Computed values

Crystal  Space group  System  Method  Volume [Å³/atom]  experiment
Sr3PCl3  Pm-3m  -  r²SCAN  31  -
thortveitite (Sc2Si2O7)  C2/m  at 3 GPa  rigid-ion Morse (force field)  11  Sc2Si2O7 (C2/m) at ambient pressure: volume 11.47 Å³/atom (diffraction)
Cs3RbAuI2Cl  Pm  -  SevenNet-l3i5 (machine-learned potential)  51  -
Pt3Zn  Cmmm  -  PBEsol  15  Pt3Zn (Pm-3m): volume 14.75 Å³/atom (diffraction)
KAsTe2  R3m  -  PET-OMAD-S (machine-learned potential)  32  -
Po3SeS5  P1  -  rVV10  28  -
Sc2NbB6  P6/mmm  -  PBEsol  9  -
Ti5Cu  Cmmm  -  r²SCAN  16  -
LiThNTe  R-3m  -  PET-MAD-S 1.6 (machine-learned potential)  21  -
GaAl2As2Bi  I-4m2  -  LDA  25  -
AlLa2  P4/mmm  -  AM05  29  -
SrGa2O4  Fd-3m  -  r²SCAN  13  SrGa2O4 (P21/c): volume 14.42 Å³/atom (diffraction)
IrNiSi4  R-3m  -  OFR2  14  -
antifluorite Li2O  -  +0.8% biaxial strain in the (110) plane  LDA  8  unstrained Li2O (Fm-3m): volume 8.26 Å³/atom (diffraction)
MoTaO4  P-421m  -  PBEsol  11  -
TiPdPtTe3Se3  R3  -  optB88-vdW  26  -
SnPtO4  I41md  -  SevenNet-l3i5 (machine-learned potential)  12  -
RhCu2Sn  C2/m  -  PBEsol  14  -
SrMgO2  P4/nmm  -  LDA  13  -
Pd3CuAu2In6  R-3  -  r²SCAN  21  -
Zr3SSe5  P3m1  +2% biaxial strain in the (0001) plane  LDA  24  -
In2O3  P63/mmc  -  mBEEF  14  In2O3 (R-3c): volume 12.61 Å³/atom (diffraction)
YZnGa  P63mc  at 4 GPa  HSE12  19  -
NaZnSeH  R-3m  +1.5% biaxial strain in the (11-20) plane  PET-OMAD-S (machine-learned potential)  18  -
Cu7Sn  Fm-3m  -  rVV10  14  -
SnGeSi4  P3m1  at 8 GPa  TM  21  -
ZnBr2  P-3m1  -  HSE06+D3  26  ZnBr2 (I41/acd): volume 29.42 Å³/atom (diffraction)
In5As3SO2  Pmm2  +1.6% uniaxial strain along [100]  PET-OMat-S (machine-learned potential)  28  -
VRuIrGa  F-43m  at 3 GPa  r²SCAN+rVV10  13  -
La2P  Pnnm  -  BLYP  35  -
CdAlSbSe  R3m  -1% biaxial strain in the (0001) plane  PBEsol  28  -
In4SbPBi2  I-4  -  r²SCAN  34  -